Simulation summary

HSE06 hybrid DFT run on Mo1 Si2 V2 (P4/mbm, no. 127) finished: theoretical bandgap energy = 0.00 eV
HSE06+D3(BJ) run on nickel diselenide (P-3m1, no. 164) finished: theoretical bandgap energy = 0.00 eV
HSE06 hybrid DFT run on Al5 Sr1 Zn2 (Immm, no. 71), (010) slab, 14.6 Å film finished: theoretical bandgap energy = 0.00 eV
r2SCAN meta-GGA run on Ni1 Ru1 Y2 (Fm-3m, no. 225), (110) slab, 4.7 Å film finished: theoretical bandgap energy = 0.00 eV
HSE06 hybrid DFT run on BaSF (C2/m) finished: theoretical bandgap energy = 3.66 eV; vs experimental value: band gap = 2.7 eV (optical reflectance)
HISS run on Cl6 K1 Li1 Pd1 (P312, no. 149) finished: theoretical bandgap energy = 3.31 eV
HISS run on Ni3 Pt1 (R-3m, no. 166), (10-10) slab, 4.5 Å film finished: theoretical bandgap energy = 0.00 eV
HSE06 hybrid DFT run on Cs2LiCrBr6 (P-3m1), (11-20) surface, 11.2 Å film finished: theoretical bandgap energy = 2.50 eV
r2SCAN meta-GGA run on NbInS2, (11-20) film, about 8 Å thick, with Sb for the outermost Nb finished: theoretical bandgap energy = 0.00 eV
GGA-PBEsol run on Tl3OAt (P63/mmc), (10-10) surface, 12.4 Å film finished: theoretical bandgap energy = 1.36 eV
HSE06 hybrid DFT run on Be2 Te3 Zn1 (Cc, no. 9), (010) slab, 18.3 Å film finished: theoretical bandgap energy = 2.52 eV
HSE12 run on Cd2 Sr1, (110)-oriented film, about 11 Å thick, with Zn for the outermost Cd finished: theoretical bandgap energy = 0.00 eV
GGA-PBEsol run on Al2 As3 In2 P1 (P3m1, no. 156), (11-20) slab, 10.3 Å film finished: theoretical bandgap energy = 1.21 eV
HISS run on Cr1 Li1 Se2 (R-3m, no. 166), (11-20) slab, 11.0 Å film finished: theoretical bandgap energy = 0.98 eV
HSEsol run on C1 N3 Ti3 V1 (R3m, no. 160), (11-20) slab, 4.4 Å film finished: theoretical bandgap energy = 0.00 eV
r2SCAN meta-GGA run on Cd1 Sn5 Te6 (C2/m, no. 12) finished: theoretical bandgap energy = 0.00 eV
HSEsol+SOC run on Ca2LaYIr2Zn2 (C2) finished: theoretical bandgap energy = 0.00 eV
GGA-PBEsol run on Ag1 Al5 Ni4 (P4/mmm, no. 123), (110) slab, 8.1 Å film finished: theoretical bandgap energy = 0.00 eV
HSE03 run on KLi2AsBr6 (R-3), (10-10) surface, 7.7 Å film finished: theoretical bandgap energy = 2.07 eV
TM run on In1 Pu1 (P4/mmm, no. 123) finished: theoretical bandgap energy = 0.00 eV
HSE06 hybrid DFT run on YbZnSn (P63mc), (10-10) surface, 15.9 Å film finished: theoretical bandgap energy = 0.00 eV; vs experimental value: bulk YbZnSn (P63mc): band gap = 0 eV (metallic, no gap)
HSE06 hybrid DFT run on Zr5Ga3, (101) film, about 7 Å thick, with Si for the outermost Ga finished: theoretical bandgap energy = 0.00 eV
HSE06 hybrid DFT run on CrPd2Au6 (C2/m) (remark: not the ground state) finished: theoretical bandgap energy = 0.00 eV
HSE06 hybrid DFT run on Ag1 Au1 K2 Te2 (P-6m2, no. 187), (11-20) slab, 9.4 Å film finished: theoretical bandgap energy = 2.59 eV
vdW-DF run on Ba1 O4 Sr1 V1 (Cmcm, no. 63) finished: theoretical bandgap energy = 0.00 eV
r2SCAN meta-GGA run on S1 Se1 Te1 Zn3 (Cc, no. 9) finished: theoretical bandgap energy = 1.85 eV
HSE06 hybrid DFT run on 2H-YCuO₂ finished: theoretical bandgap energy = 3.99 eV; vs experimental value: YCuO2 (phase not stated): optical gap = 3.5 eV
r2SCAN meta-GGA run on ThCr2Si2-type ErFe₂Ge₂ finished: theoretical bandgap energy = 0.00 eV; vs experimental value: band gap = 0 eV (metallic, no gap)
PBEsol+D3(BJ) run on Cd4I5Br3 (Pm) finished: theoretical bandgap energy = 2.31 eV
HSE06 hybrid DFT run on Ba1 Ca8 Sr4 (C2/m, no. 12), (100) slab, 12.6 Å film finished: theoretical bandgap energy = 0.00 eV
HISS+SOC run on Al1 Hf2 Ni2 Sb1 (I-42d, no. 122), (100) slab, 10.5 Å film finished: theoretical bandgap energy = 0.18 eV
HSE06 hybrid DFT run on La4 P1 Te3 (C2/m, no. 12) finished: theoretical bandgap energy = 0.00 eV